First-principles data

HSE06, as a correction to r2SCAN+rVV10 predicts that orthorhombic CsYCdSe3(010) (Cmcm) has an ionisation energy calculated with HSE06 of 3.60 eV and an E_vac − E_CBM (HSE06, most stable face) of 0.52 eV. r2SCAN gives cubic Cr2Ir (Fd-3m) a compression modulus of 310 GPa. r2SCAN predicts that trigonal SnRe2O8 (P-3m1) has an E_form of -1.64 eV atom⁻¹. r2SCAN gives hexagonal Sc6FeAl2 (P-62m) a ρ_calc of 3.30 g/cm^3, an energy relative to competing phases of 73 meV per atom, a cohesive energy per atom of 4.22 eV atom⁻¹ and a N(EF) of 0.78 per eV per atom. DD-r2SCANH with spin-orbit coupling gives cubic ordered BaHf0.5Ti0.5O3 (Fm-3m) a difference between the lowest direct and fundamental band gaps (E_dir − Eg) in DD-r2SCANH of 0.00 eV. the study of doping limits (r2SCAN, against HSE06's band edges) gives monoclinic Y2MoO6 an n-type pinning energy below the CBM of -0.044 eV and a lowest Fermi level attainable by p-type doping, referenced to the VBM of 1.27 eV. r2SCAN+rVV10 predicts that hexagonal Ge3Sb2O9 (P63/m) has a modulus of elasticity in shear of 30 GPa and an elastic modulus (E) of 74 GPa. r2SCAN gives monoclinic ordered AgGa0.5Al0.5O2 (P2/c) a ρ_calc of 6.80 g/cm^3, an energy relative to competing phases of 5 meV per atom and a cohesive energy per atom of 4.74 eV atom⁻¹. PBEsol predicts that tetragonal Ti5Si4 (P41212) has an E_form of -0.86 eV atom⁻¹. In the lab, it shows a formation enthalpy of -683 kJ/mol (mass spectrometry). r2SCAN predicts that AgAuSe (C2/m) has a ρ_calc of 9.22 g/cm^3, an energy relative to competing phases of 7 meV per atom, a cohesive energy per atom of 3.07 eV atom⁻¹ and a N(EF) of 0.06 per eV per atom. r2SCAN+rVV10 predicts that tetragonal Rb4TlSbCl12(101) (P4/mmm) has a semilocal IP of 6.54 eV and an electron affinity Eea calculated with a semilocal XC functional of 5.44 eV. the study of doping limits (r2SCAN, against HSE06's band edges) predicts that monoclinic Sr4Cu2O7 (C2/m) has a lowest Fermi level attainable by p-type doping, referenced to the VBM of 0.87 eV. r2SCAN predicts that the (310) surface of A15 Nb3Si (Pm-3n) has a work function of 3.95 eV. r2SCAN gives a neutral missing C atom in monoclinic HfNb5C6 (C2/m) (C-rich) an E_f of 0.18 eV. r2SCAN+rVV10 predicts that YZnSn2 (P4/nmm) has a ρ_calc of 7.10 g/cm^3, an energy relative to competing phases of 21 meV per atom, a cohesive energy per atom of 3.76 eV atom⁻¹ and a N(EF) of 0.39 per eV per atom. r2SCAN gives Ba18Sr35SnO54 (P1) a magnetic moment per atom of 0.00 μB per atom.